Simulation summary

[r2SCAN-L] ZnS (zinc sulphide) (space group P3m1), ε_biax = +0.8% in the (0001) plane: calculated smallest direct gap = 2.409 eV; vs lab value: unstrained ZnS (zincblende, F-43m): band gap 3.68 eV (300 K)
[DD-r2SCANH] CdMg2STe2 (space group C222): calculated smallest direct gap = 1.914 eV
[r2SCANh] RbK2Cl3 (space group P-3m1): calculated smallest direct gap = 6.316 eV
[LDA] InSbGeTe4 (space group R3m) (remark: doubtful: the gap is so narrow that the bands may be crossed or inverted): calculated smallest direct gap = 0.701 eV
[Hartree-Fock] Al3AsSb2 (space group P3m1), ε_biax = -1.6% in the (0001) plane: calculated smallest direct gap = 6.462 eV
[HSE12s] CdSb-type zinc monoarsenide, -2.4% strain along the [010] axis, no transverse cell relaxation: calculated smallest direct gap = 1.482 eV
[optB88-vdW] ZnSiSb2 (space group I-42d), +0.5% biaxial strain in the (100) plane: calculated smallest direct gap = 0.193 eV
[r2SCAN-L] ordered In0.25Ga0.75Se0.875S0.125 (space group P3m1), ε_biax = -0.5% in the (0001) plane: calculated smallest direct gap = 1.149 eV
[HSE06] beta-HgS (space group F-43m): calculated smallest direct gap = 0.412 eV; vs lab value: HgS (F-43m): optical gap 0.54 eV (film, absorption edge from transmission and reflection)
[PBEsol+D3] KRb2P (space group Fm-3m): calculated smallest direct gap = 1.075 eV
[evGW0@r2SCAN] Li2CdI4 (space group C2/m): calculated smallest direct gap = 4.241 eV
[r2SCANh] Na3Ag2AuF6 (space group C2/m), +1.6% biaxial strain in the (001) plane: calculated smallest direct gap = 3.266 eV
[rev-vdW-DF2+U] Cu2CrS4 (space group I-42m): calculated smallest direct gap = 0.827 eV
[HSE06] Fr2NbSeCl5 (space group I4mm), +3% strain along the [001] axis, no transverse cell relaxation: calculated smallest direct gap = 2.796 eV
[HSE06] BeMg4Se5 (space group I-4): calculated smallest direct gap = 3.748 eV
[LDA] ordered In0.6Al0.4P0.4As0.6 (space group R3m): calculated smallest direct gap = 0.439 eV
[HSE06] RbAgMgCl4 (space group I4mm), lattice fixed to that of RbKMgCl4: calculated smallest direct gap = 4.511 eV
[SCAN] ordered Cs1.5Na1.5P (space group R-3m): calculated smallest direct gap = 0.844 eV
[HISS+SOC] Rb2NaInF6 (space group I4/m), +1.2% biaxial strain in the (110) plane: calculated smallest direct gap = 8.833 eV
[CAM-B3LYP] Hg2Zn4S5Se (space group R3m): calculated smallest direct gap = 4.091 eV, shear modulus (Hill average) = 29.25 GPa, Young's modulus (Hill average) = 76.83 GPa, elastic constant C11 = 105.6 GPa, elastic constant C12 = 49.67 GPa, elastic constant C13 = 43.66 GPa
[PBEsol] ordered In0.25Al0.75As (space group Pmm2), lattice fixed to that of InAl3P4: calculated smallest direct gap = 1.121 eV
[r2SCAN+rVV10] SrBa2Br5Cl (space group Cm): calculated smallest direct gap = 5.006 eV
[rVV10] NaZnSb (sodium zinc antimonide) (space group P63/mmc): calculated smallest direct gap = 0.548 eV
[SCAN0] AgZn2InSe4 (space group I-42m), ε_biax = -4.5% in the (001) plane: calculated smallest direct gap = 2.309 eV, energy relative to the unstrained cell = 21.42 meV/atom, mean in-plane stress, positive in tension = -3.127 GPa